First-principles data

compound; space group; case; functional; result; measured
KY4Hf2N7; R-3m; temperature: 300; Boltzmann equation in PET-MAD, on a structure that the potential relaxed and DFT didn't; "coherence fraction κ_C/κ_L at 300 K (MLIP, BTE) 6.11 %; fraction of the scattering of heat-carrying phonons arising from four-phonon (4ph) processes at 300 K in a Boltzmann transport calculation with a machine learning interatomic potential (MLIP) 8.4 %; mean free path above which phonons carry half of the heat at 300 K (Boltzmann transport, machine-learned potential) 15.8 nm; a-axis lattice thermal conductivity at 300 K (BTE, machine-learned potential) 9.47 W/(m K); κ_L along b at 300 K (BTE, MLIP) 9.47 W/(m K); lattice thermal conductivity along the c axis at 300 K (BTE, MLIP) 3.29 W/(m K)"; -
Mo3C2; Pnnm; -; r2SCAN; net magnetic moment μ 0.00 μB per atom; -
Li3Cd2SiAs; P-4m2; -; r2SCAN; computed minimum direct band gap 0.42 eV; -
AuScS2; R-3m; temperature: 600, bands: hse06, carriers: holes, doping: 19; r²SCAN's bands fitted to HSE06's (with spin-orbit coupling); HSE06+SOC band gap of the bands used 2.00 eV; -
SrAg2Si2; I4/mmm; -; r2SCAN; "ρ_calc 5.91 g/cm³; formation energy with respect to competing phases 9 meV per atom; cohesive energy per atom 3.68 eV atom⁻¹; density of states at the Fermi level 0.28 per eV per atom"; density = 5.94 g/cm³ (ThCr2Si2 type, X-ray density, X-ray diffraction)
TbNiC2; Amm2; -; phonons alone in r²SCAN, at 300 K; electron mean free path λ at 300 K (r2SCAN) 4.1 nm; -
RbWSbO6; Ima2; -; r2SCAN; computed minimum direct band gap 3.59 eV; -
Ga4GeTe2Se2; C2; -; r²SCANh; computed band gap 1.87 eV; -
TlPbZrTaO6; Ama2; -; HSE06; computed band gap 3.04 eV; -
Ni2Al5Te2; P-3m1; -; r²SCAN, from the optical spectrum; ħω_p (Drude) 2.92 eV; -
AgInS2; Pna21; temperature: 300; r²SCAN+rVV10; lattice thermal conductivity along [001] at 300 K obtained by solving the BTE with r2SCAN force constants 0.80 W/(m K); -
Ta5N6; P63/mcm; (10-12) surface; r2SCAN; E_surf 2.11 J/m^2; -
chalcopyrite ZnGeP2; -; start: r²SCAN; GW (G₀W₀@r²SCAN); computed band gap 2.00 eV; band gap = 2.05 eV (experimental pseudodirect gap quoted from Landolt-Börnstein)
BaLaInSe4; P21; -; HSE06; computed band gap 2.31 eV; -
Y5Ru2Bi; I4/mcm; -; r²SCAN+rVV10; "ρ_calc 6.99 g/cm³; formation energy with respect to competing phases 23 meV per atom; cohesive energy per atom 5.21 eV atom⁻¹; density of states at the Fermi level 0.84 per eV per atom"; -
rhombohedral FeF3; R-3c; -; r²SCAN+U; formation energy -2.64 eV atom⁻¹; formation enthalpy = -1041.8 kJ/mol (D0_12, 298 K)